SnSSe in P3m1, #156, constrained to the GeSSe lattice
functional: PET-MAD-S 1.6+D3(BJ) (machine-learned potential)
compression modulus: 74 GPa

V₄CN₃ in Pm3̄m, #221, constrained to the Ti₄CN₃ lattice
functional: PBE
compression modulus: 185 GPa

NbPb₂ in P6₂22, #180
functional: PBE
compression modulus: 84 GPa

cubic RbPbI3 in Pm-3m
functional: PBE
compression modulus: 15 GPa

wurtzite AlAs
functional: GFN1-xTB (tight binding)
compression modulus: 67 GPa
measured: AlAs (zincblende, F-43m): bulk modulus 74.4 GPa

h-BN in P6₃/mmc, #194
functional: LDA
compression modulus: 151 GPa
measured: bulk modulus 25.6 GPa (hexagonal layered, AA' stacking)

ordered In₀.₄Al₀.₆P₀.₈As₀.₂ in R3m, #160
functional: GFN1-xTB (tight binding)
compression modulus: 67 GPa

Ga₃PAs₂ in I4̄m2, #119
functional: MACE-MPA-0 (machine-learned potential)
compression modulus: 71 GPa

SrBiO₂Cl in Cmcm, #63, constrained to the SrBiO₂Br lattice
functional: PET-OMat-S+D3(BJ) (machine-learned potential)
compression modulus: 37 GPa

MoPb₂ in P6₂22, #180
functional: LDA
compression modulus: 115 GPa

Y₂GeSiO₇ in Cm, #8
functional: SevenNet-l3i5 (machine-learned potential)
compression modulus: 129 GPa

GeAlAsSe in P4/mmm
functional: PBE
compression modulus: 70 GPa

ordered Ta₀.₅Nb₀.₅P in Imm2, #44
functional: SevenNet-0 (machine-learned potential)
compression modulus: 193 GPa

rocksalt GaP
functional: GFN1-xTB (tight binding)
compression modulus: 80 GPa
measured: GaP (zincblende, F-43m): bulk modulus 87.4 GPa (EXAFS)

FeNiO₂ in C2/m, #12
functional: CHGNet 0.3.0 (machine-learned potential)
remark: doubtful: it relaxed to a cell whose proportions differ from the given one's by over 8%
compression modulus: 94 GPa

TiMo in Pm-3m
functional: PET-OMat-S (machine-learned potential)
compression modulus: 168 GPa

HfNb₃O₈ in C2/m, #12
functional: PET-OMat-S (machine-learned potential)
compression modulus: 210 GPa

PbSi in F4̄3m, #216
functional: MS2
compression modulus: 48 GPa

Ga₃YN₄ in P4̄3m, #215
functional: PBEsol
compression modulus: 158 GPa

ScAgBr4 in P2/m
functional: PET-OMat-S+D3(BJ) (machine-learned potential)
compression modulus: 18 GPa

sulphotsumoite (Bi₃Te₂S)
functional: PET-OMat-S+D3(BJ) (machine-learned potential)
compression modulus: 39 GPa

BaTiSe₂H₂ in Pmm2, #25
functional: PET-OMat-S (machine-learned potential)
compression modulus: 65 GPa

2H-CuGaO₂ in P6₃/mmc, #194
functional: r²SCAN
compression modulus: 175 GPa
measured: CuGaO2 (delafossite, R-3m): bulk modulus 202 GPa (powder)

Li2TaOF5 in P31
functional: SevenNet-l3i5+D3(BJ) (machine-learned potential)
compression modulus: 56 GPa